ScTaS6 in Pm by SevenNet-l3i5+D3(BJ) (machine-learned potential) -> lowest optical phonon at the zone centre (negative if imaginary) 67.73 cm⁻¹
monoclinic scandium orthoniobate in C2/c, #15 by PBE -> elastic Debye temperature 464.9 K
Ge2SiN4 in I-42d, V substituting for Si, 1 in 4 by r2SCAN -> lattice constant a 6.754 Å, lattice constant c 6.704 Å, mean distance from the doped site to its 4 nearest neighbours 1.864 Å, change in volume per atom 2.234 %
cubic ordered Na0.75Li0.25H in Pm-3m, #221 by PW91 (remark: doubtful: it includes the strain energy of another functional's geometry) -> energy of mixing from NaH and LiH in the Fm-3m structure 42.91 meV/atom
α-Sr2VO4 in I4/mmm, (001) surface, 6.3 Å film by r2SCAN -> magnetic moment 0.14 μB per atom
GaAlB4N6 in Cm, Zn substituting for Al, 1 in 6 by r2SCAN+rVV10 (remark: doubtful: it includes the strain energy of another functional's geometry) -> substitution energy 4.39 eV
trigonal MgCdSSe (11-20) in P3m1, #156, 6.3 Å thick film by PBE -> electron affinity 3.72 eV
orthorhombic aluminum chloride oxide in Pmmn, #59, two-dimensional structure, N = 3 layers by LDA -> electron affinity 2.06 eV
orthorhombic ScZrGa2Ge2 in Amm2, #38, neutral gallium vacancy (VGa) (site 1 of 2), 36-site supercell by r2SCAN -> mean outward shift of the defect site's first shell of neighbours -0.052 Å, largest shift of a host atom 0.137 Å
rhombohedral ordered Mg0.5Zn0.5Te (11-20) in R3m, #160, 8.8 Å thick film by r2SCAN -> electron affinity 3.18 eV
orthorhombic SnGe4Si (010) in Imm2, #44, H-capped slab of thickness 4.1 Å by PBE (remark: doubtful: it includes the strain energy of another functional's geometry) -> surface energy relative to the bulk and H2 molecules 0.307 J/m²
CaCdSSe in Pmm2, Ga substituting for Cd, 25% Ga by PBE -> lattice constant a 4.415 Å, lattice constant b 4.463 Å, lattice constant c 6.139 Å, mean distance from the doped site to its 4 nearest neighbours 2.528 Å, change in volume per atom -0.889 %
trigonal VCr2Ta3C6 in P3, #143 by PBE -> formation energy 0.05 eV per atom
Sb2SeTe2 in R3m by optB88-vdW -> volume 32.2 Å³ per atom; vs expt.: Sb2SeTe2 (R-3m): volume = 30.32 Å³/atom (302 K, diffraction)
MoSSe, sheet, under +1% of biaxial strain in its plane by HSE06 (remark: doubtful) -> ionization energy 5.76 eV
indium monoantimonide (110), 11.5 Å thick film by LDA -> electron affinity 4.02 eV; vs expt.: electron affinity = 4.59 eV (single crystal, (110) face, photoelectric threshold minus gap)